(110) Mn₃Cd₂O₈ surface (space group No. 12), 10.0 Å thick
functional: hybrid DFT (HSE06)
remark: not the ground state
mean nearest-neighbour distance: 1.882 Å
distance between the top and bottom atomic planes of the slab: 8.933 Å
minimum atomic pair distance r_min: 1.685 Å

(112̄0) SnCd₄S₃Te₂ surface (space group No. 160), 8.3 Å thick
functional: hybrid DFT (HSE06)
remark: doubtful: this k-mesh is coarse for a metal
CBM depth below vacuum: 3.59 eV

CuPdSc (space group No. 63), neutral Vac_{Pd} defect, 36-atom simulation cell, with respect to the elemental phases
functional: hybrid DFT (HSE06)
remark: doubtful: it includes the strain energy of another functional's geometry
formation energy: 2.42 eV

(110) Zn₂HfSc surface (space group No. 225), 4.6 Å thick
functional: HISS
remark: doubtful: it includes the strain energy of another functional's geometry
surface energy per unit area: 1.51 J/m2

HP3-SiS₂, Fe_{Si} defect, sublattice concentration 1/8
functional: DFT (r2SCAN)
net μ_spin per cell: 4 μB
max. atomic spin moment ms: 3.182 μB

LaPt4Zn (space group Cmmm), Al substituting for Zn, 1 in 6
functional: r²SCAN+SOC
remark: doubtful: it includes the strain energy of another functional's geometry
substitution energy: -1.20 eV

NbW2S3TeSe2 (space group Cm)
functional: r²SCAN+D3(BJ)
ρ: 7.525 g cm⁻³
mean nearest-neighbour distance: 2.467 Å
unit-cell parameter a: 13.03 Å
unit cell dimension b: 3.335 Å
lattice constant c: 9.983 Å
∠(a, c) of the conventional cell: 121.0 deg

InSc₃Y₂N₆ (space group No. 6)
functional: DFT (PBEsol)
computed largest eigenvalue gap in the neighborhood of the Fermi level: 0.360 eV
computed HOMO-LUMO gap: 0.360 eV

TeO3 (space group R-3c)
functional: DD-RSH-CAM
computed largest eigenvalue gap in the neighborhood of the Fermi level: 4.163 eV
computed HOMO-LUMO gap: 4.163 eV
measured: band gap 3.25 eV (VF3-type rhombohedral (phase I, beta-TeO3), powder)

MoTa₃ (space group No. 2), neutral Vac_{Ta} defect (site 3 of 3), 32-atom supercell, Ta-rich conditions
functional: DFT (PBEsol)
formation energy: 3.45 eV

NbNiGe (space group I4/mmm), (001) surface, 6.4 Å film
functional: DFT (r2SCAN)
mean nearest-neighbour distance: 2.571 Å
distance between the top and bottom atomic planes of the slab: 3.969 Å
minimum atomic pair distance r_min: 2.570 Å

Sc₈Se₃S₄ (space group No. 12)
functional: DFT (r2SCAN)
density of states within about 0.4 eV of the Fermi energy: 0.514 states/eV per atom

HfZr3Sn2N2 (space group P3m1), neutral Zr-on-Hf antisite, 32-atom cell
functional: DFT (r2SCAN)
mean radial displacement of the defect's first coordination shell (positive outward): 0.047 Å
largest displacement of a host atom: 0.047 Å

GaPd₂Sc₂ (space group No. 71)
functional: DFT (PBEsol)
lowest zone-centre optic mode frequency (negative when imaginary): 60.66 cm^-1

Sn6Si5C (space group Cm), Co substituting for Si (site 5 of 5), 1 in 15
functional: N12
density of states within about 0.4 eV of the Fermi energy: 0.184 states/eV per atom

rutile HfO2 (space group P42/mnm)
functional: DFT (r2SCAN)
formation enthalpy: -3.89 eV/atom
measured: HfO2 (phase not stated): formation enthalpy -1094 kJ/mol